First-principles data

formula, space group, system, functional, remark, computed band gap [eV], experiment
GeSiC₂, P4̄m2, -2% isotropic strain within the (100) plane, DFT-PBEsol, -, 1.3, -
BaAl₄, Fmmm, -, DFT-PBEsol, -, 0.0, -
YScInN₃, P3m1, -, PBE0, -, 3.0, -
ZrTiW₂N₄, I4̄m2, -, revPBE, -, 0.0, -
B2 YZn, Pm3̄m, -, LDA (VWN), -, 0.0, "band gap 0 eV (a metal, no gap)"
YInN2, R-3m, -, DFT-r2SCAN, -, 1.7, -
ScAuGe, F4̄3m, -, DFT-PBEsol, -, 0.3, -
CdCl2-type CdBr₂, -, at 1 gigapascals, r²SCAN+D3(BJ), -, 3.3, CdBr2 (R-3m) at ambient pressure: band gap 4.47 eV
KLuS₂, R3̄m, -, DFT-PBEsol, -, 2.1, "optical gap 4.03 eV (at room temperature, by photoluminescence excitation, on Eu-doped single-crystalline platelets)"
PtS, P42/mmc, -, revPBE, -, 0.4, "optical gap 0.8 eV (tetragonal, B17, polycrystal)"
zinc-blende GaP, F4̄3m, at 1 gigapascals, GW (G0W0 from PBEsol), -, 2.0, GaP (F-43m) at ambient pressure: band gap 2.26 eV (approximate)
Cs₃RbH₄, Pm3̄m, -, HSE06@PBE, -, 2.7, -
ScInN₂, P4̄m2, +1% isotropic strain within the (001) plane, DFT-PBE, -, 1.3, -
TiSiC₂, P3m1, -1% [11̄00] uniaxial strain, revPBE, "doubtful: the k-points may have missed a band edge, or a crossing of bands", 1.1, -
2H-AlN, -, -0.5% isotropic strain within the (101̄0) plane, HSE06+D3(BJ), -, 5.6, "unstrained AlN (wurtzite, P63mc): band gap 6.2 eV (298 K)"
MgZn₂O₃, I4/mmm, -, DFT-r2SCAN, -, 2.2, "MgZn2O3 (alloy, P63mc): band gap 3.99 eV (film, optical transmission)"
rock-salt SrS, Fm3̄m, -0.75% isotropic strain within the (001) plane, DFT-PBEsol, -, 2.3, "unstrained SrS (rock salt, Fm-3m): band gap 4.3 eV (indirect)"
ScAlAs₂, P3m1, -, GW (G0W0 from PBE), -, 2.3, -
gamma-TiAl, P4/mmm, at 6 gigapascals, vdW-DF-cx, -, 0.0, "TiAl (phase not stated) at ambient pressure: band gap 0 eV (metallic, no gap)"
NbP, I4₁md, -, DFT-PBEsol, -, 0.0, "band gap 0 eV (non-centrosymmetric tetragonal, metallic, no gap)"
NaHg2, Fd-3m, -, DFT-r2SCAN, -, 0.0, "NaHg2 (hexagonal, P6/mmm): band gap 0 eV (a metal, no gap)"
Mg3ZnO4, Pm-3m, -, PBE0@PBE, -, 4.9, -
GaB2N2P, I-4m2, "+3.6% biaxial strain in the (001) plane, other dimensions held", DFT-r2SCAN, -, 1.3, -
cubic Rb₃Sb, -, -, GW (G0W0 from LDA), -, 1.1, "band gap 1.0 eV (cubic, Li3Bi type, p-type)"